GaCuSiSe4 (I-4, tetragonal) | PET-MAD-S 1.6 (machine-learned potential) | elastic constant C44 38.94 GPa | Poisson's ratio (Hill average) 0.252 | longitudinal speed of sound in a polycrystal 4.018 km/s | transverse speed of sound in a polycrystal 2.314 km/s | elastic Debye temperature 267.8 K
ZnMgCa4O6 (C2/m, monoclinic) | PBEsol+D3 | volume 11.9 Å³ per atom
SrCaO2 (R-3m) | LDA | calculated smallest direct gap 3.393 eV
ZrHfLa2O7 (Cm, monoclinic), P = 15 GPa | LDA | calculated smallest direct gap 3.126 eV
AuC2N3 (Cmcm) | GW (G₀W₀@PBE) | calculated smallest direct gap 4.093 eV
Ca2GeTe3 (P-3m1, trigonal) | r2SCAN (remark: doubtful) | hole mass (harmonic mean over directions) 1.323 m_e
Ca2LiPSe (P4/mmm, tetragonal) | MACE-MPA-0 (machine-learned potential) | volume 26.3 Å³ per atom
Na2SnZrSeS3 (Pm) | rSCAN (remark: doubtful: it includes the strain energy of another functional's geometry) | energy of mixing from Na2SnZrSe4 and Na2SnZrS4 in the P2/m structure 5.392 meV/atom
Cu2ZnSnSe4 (I-42m), +1% biaxial strain in the (110) plane | PBEsol | volume 22.9 Å³ per atom [experiment: unstrained Cu2ZnSnSe4 (I-42m): volume 22.93 Å³/atom (diffraction)]
Sr4N2HBr (R-3m) | TPSS | mean electron mass 0.78 electron masses
NaBeAs (P-6m2) | r2SCAN (remark: doubtful) | mean electron mass 0.39 electron masses
Ca4P2ClI (R-3m, rhombohedral) | HSE06 | lowest optical phonon at the zone centre (negative if imaginary) 48.41 cm⁻¹
ScNiSn (P63mc) | PBEsol | bulk modulus 105 GPa
nitrous oxide (Pnma, orthorhombic), P = 1 GPa | evGW0@PBEsol | calculated smallest direct gap 10.91 eV
Ga3PtSr (I4mm, tetragonal) | vdW-DF2 | calculated band gap 0.00 eV
TaAgCu4 (F-43m) | vdW-DF | lowest optical phonon at the zone centre (negative if imaginary) 81.78 cm⁻¹